First-principles data

Within r²SCAN, LuInV2O8 (I-4m2) is found to have a volume of 12.5 Å³ per atom.
In the lab, unstrained CMo2 (hexagonal, L'3 type, P63/mmc) shows a band gap of 0 eV (a metal, no gap). Within HSE, trigonal CMo2 (P-3m1, #164) (-0.75% biaxial strain in the (10-10) plane) is found to have a calculated E_g of 0.00 eV.
cubic MgHfPtZn (F-43m, #216) was studied in PET-OMat-S (machine-learned potential), where its heat of formation equals -0.65 eV/atom.
Within evGW@r²SCAN, SrCaZn2Te2O10 (C2) is found to have a calculated E_g of 5.13 eV.
trigonal Ba2Al2Se5 (P-3m1, #164) was studied in vdW-DF3-opt1, where its heat of formation equals -1.29 eV/atom.
Within HSE, Ti2RhPdGa2 (P-6m2) (remark: doubtful: it includes the strain energy of another functional's geometry) is found to have a heat of formation of -0.83 eV/atom.
trigonal Be3Zn3S5Se (P3m1, #156) (-1% biaxial strain in the (0001) plane) was studied in GGA-PBEsol, where its volume equals 16.9 Å³ per atom.
Within HISS, triclinic ordered Al0.25In0.75P0.5As0.25Sb0.25 (P1, #1) is found to have a wavenumber of the lowest-lying optical phonon at the Brillouin zone centre (negative if imaginary) of 67.70 1/cm.
Within rSCAN, tetragonal ordered Sc0.5In0.5N (P-4m2, #115) (-0.75% uniaxial strain along [001]) is found to have an E_strain of 0.027 meV atom⁻¹ and a tension-positive uniaxial stress of -0.682 GPa.
Within GGA-PBEsol, tetragonal ZrAuSn2 (P4/mmm, #123) is found to have a heat of formation of -0.41 eV/atom.
Within vdW-DF-cx, trigonal BiTeF (P3m1, #156) is found to have a wavenumber of the lowest-lying optical phonon at the Brillouin zone centre (negative if imaginary) of 98.39 1/cm.
ZnLa2 (C2/c) (on the lattice of MgLa2) was studied in GGA-PBEsol, where its average distance from each atom to its closest neighbor equals 3.098 angstrom and its average distance from the Zn site to its 12 nearest neighbors equals 3.489 angstrom.
Within r²SCANh, cubic CsKGeCl6 (F-43m, #216) is found to have a volume of 28.4 Å³ per atom.
Hf2RuRh (Fm-3m) was studied in GGA-PBEsol, where its ρ(300 K) equals 20.5 μΩ·cm.
Within GGA-PBEsol, tetragonal K2AsOF5 (I4mm, #107) is found to have a mean clamped-ion dielectric constant of 2.114, a direction-averaged n(0) of 1.454 and a refractive index difference n_e − n_o of 0.020.
When unstrained SrIn2O4 (orthorhombic, Pnma) is measured, the band gap is 3.67 eV (powder, diffuse reflectance). orthorhombic strontium indate (Pnma, #62) (-1% biaxial strain in the (010) plane) was studied in r²SCAN, where its calculated lowest direct bandgap equals 2.678 eV.
Zr2W2C3 (Imm2) (on the lattice of Ti2W2C3) was studied in MS1, where its electronic DOS in a window of about ±0.2 eV centered on the Fermi energy equals 0.355 states/eV per atom.
Within LDA, tetragonal Mg2YFe2 (I4/mmm, #139) is found to have a heat of formation of 0.21 eV/atom.
When SrCu2O2 (I41/amd) is measured, the band gap is 3.3 eV (298 K). tetragonal SrCu2O2 (I41/amd, #141) was studied in HSE, where its calculated E_g equals 3.21 eV.
Experimentally, unstrained ZnS0.5Te0.5 (alloy) has a band gap of 2.36 eV. trigonal ordered ZnS0.5Te0.5 (P3m1, #156) (+1.5% uniaxial strain along [0001]) was studied in r²SCAN, where its calculated E_g equals 0.68 eV.
Within PET-OMat-S (machine-learned potential), trigonal Sn6STe5 (P-3m1, #164) (-4.5% biaxial strain in the (10-10) plane, other dimensions held) (remark: without LO-TO splitting) is found to have a highest phonon wavenumber at q = 0 (without LO–TO splitting) of 200 1/cm.
Within GGA-PBEsol, IrRuCu2Al4 (P3m1) is found to have a compression modulus of 157 GPa.
orthorhombic ordered Ba0.5Sr0.5PdGe3 (Amm2, #38) was studied in GGA-PBEsol, where its heat of formation equals -0.63 eV/atom.
tetragonal AsSbOS2 (P4/nmm, #129) was studied in r²SCAN+rVV10, where its calculated E_g equals 0.00 eV.
Within GGA-PBEsol, rhombohedral CuAgSn (R-3m, #166) is found to have a compression modulus of 90 GPa.
tetragonal TiNi2Cu (P4/mmm, #123) was studied in PBEsol+DMFT, where its calculated E_g equals 0.00 eV.
Within vdW-DF-cx, rhombohedral ordered Sc0.75Al0.25N (R-3m, #166) is found to have a calculated lowest direct bandgap of 1.461 eV.
rhombohedral La2IrTe (R-3m, #166) was studied in HSE, where its compression modulus equals 67 GPa.
monoclinic silicon carbide (C2/m, #12) (-1.2% uniaxial strain along [100]) was studied in GFN1-xTB (tight binding), where its wavenumber of the lowest-lying optical phonon at the Brillouin zone centre (negative if imaginary) equals 206.5 1/cm.
tetragonal ordered Zr0.5Ti0.5CuSi2 (P4mm, #99) was studied in r²SCAN, where its volume equals 14.5 Å³ per atom.
SiS2 (P3221) was studied in GGA-PBEsol, where its static dielectric constant equals 9.3.
Within MACE-MPA-0 (machine-learned potential), BaCaAg2Sn2 (Imm2) (-2.25% biaxial strain in the (100) plane) is found to have a volume of 27.4 Å³ per atom.